DFT results

Crystal  Space group  Case  experiment  Method  Remark  Result
SnGe5Te6  Pm, no. 6  neutral vacant Ge site (site 1 of 3), 24-atom host supercell  -  HSE06 hybrid DFT  -  calculated largest energy gap near the Fermi level 0.665 eV; calculated E_LUMO − E_HOMO 0.000 eV
SrNb2O6  C2/m, no. 12  N substitutional on O (site 1 of 3), 1/18 substitution  undoped SrNb2O6 (P21/c): band gap = 4.18 eV (powder, UV-vis diffuse reflectance absorption edge)  GGA-PBEsol  -  calculated largest energy gap near the Fermi level 1.995 eV; calculated E_LUMO − E_HOMO 0.422 eV
Ba2LaNbO6  C2/m, no. 12  Te substitutional on Nb, 1/4 substitution  -  HSE06 hybrid DFT  doubtful: the moment doesn't fit the electron count, so bands are partly filled on this k-mesh  calculated largest energy gap near the Fermi level 2.902 eV; calculated E_LUMO − E_HOMO 0.000 eV; total magnetic moment per cell 0.500 Bohr magnetons; largest single-site spin moment (m_max) 0.089 Bohr magnetons
orthorhombic CaTiO3  Pnma  -  band gap = 3.49 eV (perovskite, commercial sample)  HSE06 hybrid DFT  -  calculated largest energy gap near the Fermi level 3.912 eV; calculated E_LUMO − E_HOMO 3.912 eV
RaB2PbO6  R-3, no. 148  neutral H interstitial defect, 40-atom host supercell  -  r²SCAN-L  -  calculated largest energy gap near the Fermi level 2.058 eV; calculated E_LUMO − E_HOMO 2.058 eV
InGa2AlO6  R-3  -  -  HSE06 hybrid DFT  -  calculated largest energy gap near the Fermi level 4.400 eV; calculated E_LUMO − E_HOMO 4.400 eV
In7P6As  C2, no. 5  neutral H interstitial defect, 28-atom host supercell  -  rMS-RPBEl  -  calculated largest energy gap near the Fermi level 0.751 eV; calculated E_LUMO − E_HOMO 0.000 eV
MgHgZnTe3  Cm, no. 8  Bi substitutional on Hg, 1/6 substitution  -  HSE06 hybrid DFT  doubtful: a missing or small moment may come from starting with too little spin, or none  calculated largest energy gap near the Fermi level 1.193 eV; calculated E_LUMO − E_HOMO 0.000 eV